According to PBEsol, YPd2Be4 in I4/mmm, #139 has a cell volume per atom of 12.5 Å³/atom.
According to PBEsol, KTaB2O6 in Pmc2_1, #26 has a cell volume per atom of 13.7 Å³/atom.
At the rev-vdW-DF2 level, PbSc2Br4Cl4 in C2/m, #12 shows a cell volume per atom of 29.7 Å³/atom.
According to r2SCAN, LiCd2Bi in P4/mmm has a cell volume per atom of 23.0 Å³/atom.
According to r2SCAN+rVV10, HgPt2Te4 in Fd-3m, #227 has a cell volume per atom of 27.9 Å³/atom.
At the r2SCAN+rVV10 level, CaAu3P2 in R-3m shows a cell volume per atom of 21.4 Å³/atom.
According to r2SCAN+rVV10, LuGaH in Cmcm, #63 has a cell volume per atom of 14.3 Å³/atom.
At the r2SCAN level, CuZn2AlS4 in Pmn21 shows a cell volume per atom of 19.0 Å³/atom.
At the r2SCAN+rVV10 level, CsKTe3 in Imm2, #44 shows a cell volume per atom of 39.9 Å³/atom.
At the r2SCAN level, SrAlSi in P-6m2, #187 shows a cell volume per atom of 24.9 Å³/atom.
At the r2SCAN level, Rb2SiF6 in Fm-3m, #225 shows a cell volume per atom of 16.5 Å³/atom.
At the PBE level, Ba2OsC2 in P-3m1, #164 shows a cell volume per atom of 24.0 Å³/atom.
According to r2SCAN+rVV10, Pb2OF2 in P42/mcm has a cell volume per atom of 19.9 Å³/atom. Experiment gives Pb2OF2 (P42/nmc) a volume of 19.02 Å³/atom (diffraction).
According to r2SCAN, KGe3NbO9 in P-6c2 has a cell volume per atom of 15.5 Å³/atom.
According to r2SCAN+rVV10, C54 NbSi2 in Fddd has a cell volume per atom of 14.6 Å³/atom. In the lab, NbSi2 (P6222) shows a volume of 14.60 Å³/atom (diffraction).
According to LDA, LiInSb in F-43m, #216 has a cell volume per atom of 26.1 Å³/atom.
According to r2SCAN+rVV10, ThAsPo3 in P4/nmm, #129 has a cell volume per atom of 32.5 Å³/atom.
At the r2SCAN level, TmCuGaO4 in R3m, #160 shows a cell volume per atom of 11.9 Å³/atom.
According to r2SCAN+rVV10, LiSmSe2 in P3m1, #156 has a cell volume per atom of 26.2 Å³/atom.
At the vdW-DF-cx level, SrPbS2 in R-3m, #166 shows a cell volume per atom of 26.6 Å³/atom.
According to r2SCAN, Ba3Ag2 in Cmmm, #65 has a cell volume per atom of 41.9 Å³/atom.
At the r2SCAN+rVV10 level, Na4Ti2Se3S3 in P1 shows a cell volume per atom of 21.7 Å³/atom.
According to r2SCAN, Co8Be3B6 in Cmmm, #65 (without spin polarization) has a cell volume per atom of 8.0 Å³/atom.
At the r2SCAN level, Ac2MgSnO6 in R-3, #148 shows a cell volume per atom of 13.5 Å³/atom.